DFT results

Formula & Space group & Case & Theory & Mean atomic volume [Å^3/atom] & experiment \\
\hline
Zr$_4$TiMoN$_6$ & Amm2, #38 & - & DFT-r2SCAN & 11.3 & - \\
CSe2 & Pbcn & - & rVV10 & 28.6 & - \\
MoZn & I4/mmm, #139 & biaxial ε$_∥$ = +1%, (100) plane & PET-OMAD-S (machine-learned potential) & 14.8 & - \\
BaAu$_2$Si & R3m, #160 & - & DFT-HSE06 & 25.4 & - \\
NaBiAg$_2$Cl$_6$ & R3, #146 & under an applied pressure of 6 GPa & DFT-PBEsol & 21.2 & - \\
Co$_2$B (dicobalt boride) & I4/mcm, #140 & biaxial ε$_∥$ = +1.2%, (001) plane & DFT (LDA) & 8.2 & unstrained Co2B (I4/mcm): volume 8.85 Å³/atom (diffraction) \\
Fe$_7$Co$_2$Al$_3$ & Cm, #8 & - & DFT-PBEsol & 11.3 & - \\
GeMoSe$_3$Te & Pm, #6 & - & r²SCAN+rVV10 & 23.7 & - \\
Cd$_3$PtGa$_3$Ge$_2$ & P$\bar{6}$2m, #189 & - & DFT-PBEsol & 18.8 & - \\
CS$_{14}$ & R$\bar{3}$m, #166 & under an applied pressure of 1.5 GPa & r²SCAN+D3(BJ)-ATM & 23.4 & CS14 (R-3m) at ambient pressure: volume 25.30 Å³/atom (diffraction) \\
Hg6TeS5 & P31m & - & DFT-PBEsol & 26.9 & - \\
Fe$_6$BSi$_2$ & P$\bar{6}$2m, #189 & - & HSEsol & 10.6 & - \\